First-principles data

PBEsol run on zinc-blende CdSe, -0.5% (001) biaxial strain finished: Hill-averaged Poisson ratio = 0.366, longitudinal wave velocity of the polycrystalline aggregate = 3.568 km s⁻¹, transverse sound velocity vt of the polycrystalline aggregate = 1.642 km s⁻¹, elastic-constant Debye temperature TD = 181.3 K [measured: unstrained CdSe (P63mc): Poisson's ratio 0.37, longitudinal speed of sound 3.68 km/s (polycrystal, 295 K, ultrasonic pulse-echo), transverse speed of sound 1.59 km/s, Debye temperature 181 K]
PBEsol run on B2 RuAl finished: Hill-averaged Poisson ratio = 0.279, longitudinal wave velocity of the polycrystalline aggregate = 6.811 km s⁻¹, transverse sound velocity vt of the polycrystalline aggregate = 3.773 km s⁻¹, elastic-constant Debye temperature TD = 529.7 K [measured: Poisson's ratio 0.28 (polycrystal, experimental column of Table 8)]
PBEsol run on cubic BAs in F-43m, -1.6% biaxial strain in the (111) plane finished: Hill-averaged Poisson ratio = 0.167, longitudinal wave velocity of the polycrystalline aggregate = 7.889 km s⁻¹, transverse sound velocity vt of the polycrystalline aggregate = 4.987 km s⁻¹, elastic-constant Debye temperature TD = 691.7 K [measured: unstrained BAs (cubic, F-43m): Poisson's ratio 0.22; unstrained BAs (zincblende, F-43m): Debye temperature 800 K]
PBEsol run on zinc-blende GaAs in F-43m finished: Hill-averaged Poisson ratio = 0.245, hardness (Vickers, empirical estimate) = 6.485 GPa, longitudinal wave velocity of the polycrystalline aggregate = 4.903 km s⁻¹, transverse sound velocity vt of the polycrystalline aggregate = 2.850 km s⁻¹, elastic-constant Debye temperature TD = 332.4 K [measured: Poisson's ratio 0.24, Knoop hardness 7.35 GPa (50 g load), longitudinal speed of sound 5.24 km/s, transverse speed of sound 3.35 km/s (single crystal, 300 K, piezoelectrically active shear mode), Debye temperature 345 K (zincblende, 0 K, from elastic constants)]
PBEsol run on K2Te in Fm-3m finished: Hill-averaged Poisson ratio = 0.290, longitudinal wave velocity of the polycrystalline aggregate = 3.027 km s⁻¹, transverse sound velocity vt of the polycrystalline aggregate = 1.646 km s⁻¹, elastic-constant Debye temperature TD = 154.5 K
PBEsol run on rock-salt LiBr in Fm-3m finished: Hill-averaged Poisson ratio = 0.230, longitudinal wave velocity of the polycrystalline aggregate = 3.868 km s⁻¹, transverse sound velocity vt of the polycrystalline aggregate = 2.292 km s⁻¹, elastic-constant Debye temperature TD = 279.4 K [measured: Poisson's ratio 0.256 (298 K, isotropic value quoted from compiled elastic data), longitudinal speed of sound 3.62 km/s (298 K), transverse speed of sound 2.07 km/s (at 298 K), Debye temperature 245 K]
PBEsol run on cubic GaP, +0.75% (001) biaxial strain finished: Hill-averaged Poisson ratio = 0.236, longitudinal wave velocity of the polycrystalline aggregate = 6.059 km s⁻¹, transverse sound velocity vt of the polycrystalline aggregate = 3.562 km s⁻¹, elastic-constant Debye temperature TD = 431.0 K [measured: unstrained GaP (F-43m): longitudinal speed of sound 6.32 km/s (298 K), transverse speed of sound 3.75 km/s; unstrained GaP (zincblende, F-43m): Poisson's ratio 0.307, Debye temperature 456 K]
PBEsol run on rock-salt KBr in Fm-3m finished: Hill-averaged Poisson ratio = 0.276, longitudinal wave velocity of the polycrystalline aggregate = 3.067 km s⁻¹, transverse sound velocity vt of the polycrystalline aggregate = 1.705 km s⁻¹, elastic-constant Debye temperature TD = 172.4 K [measured: Poisson's ratio 0.28 (polycrystal, 298 K), longitudinal speed of sound 3.032 km/s (NaCl structure, polycrystal, derived from elastic constants and density, VRH average), transverse speed of sound 1.7 km/s (at 298 K), Debye temperature 174 K (cubic)]
r2SCAN run on zinc-blende CdS in F-43m finished: Hill-averaged Poisson ratio = 0.371, longitudinal wave velocity of the polycrystalline aggregate = 4.211 km s⁻¹, transverse sound velocity vt of the polycrystalline aggregate = 1.907 km s⁻¹, elastic-constant Debye temperature TD = 217.4 K [measured: CdS (P63mc): Debye temperature 210 K (300 K); CdS (hexagonal, P63mc): Poisson's ratio 0.38 (293 K, polycrystal average from single-crystal data); CdS (wurtzite, P63mc): longitudinal speed of sound 4.24 km/s, transverse speed of sound 1.84 km/s]
PBE run on NaCl-type NaH finished: Hill-averaged Poisson ratio = 0.175, longitudinal wave velocity of the polycrystalline aggregate = 5.900 km s⁻¹, transverse sound velocity vt of the polycrystalline aggregate = 3.702 km s⁻¹, elastic-constant Debye temperature TD = 502.0 K
PBEsol run on B1 LiF finished: Hill-averaged Poisson ratio = 0.210, longitudinal wave velocity of the polycrystalline aggregate = 7.293 km s⁻¹, transverse sound velocity vt of the polycrystalline aggregate = 4.420 km s⁻¹, elastic-constant Debye temperature TD = 726.0 K [measured: Poisson's ratio 0.22 (rocksalt, single crystal), longitudinal speed of sound 7.15 km/s (rock salt, polycrystal), transverse speed of sound 4.305 km/s (NaCl structure, polycrystal, derived from elastic constants and density, VRH average), Debye temperature 740 K (0 K, calorimetric, low-temperature heat capacity)]
PBE run on rock-salt LiH finished: Hill-averaged Poisson ratio = 0.077, longitudinal wave velocity of the polycrystalline aggregate = 10.65 km s⁻¹, transverse sound velocity vt of the polycrystalline aggregate = 7.212 km s⁻¹, elastic-constant Debye temperature TD = 1169 K [measured: Poisson's ratio 0.089 (powder, ultrasonic pulse-echo), longitudinal speed of sound 10.05 km/s (polycrystal, 298 K, 7Li isotope, ultrasound), transverse speed of sound 6.75 km/s (polycrystal, 298 K, 7Li isotope, ultrasound), Debye temperature 1190 K (calorimetric, 7LiH, low-temperature value)]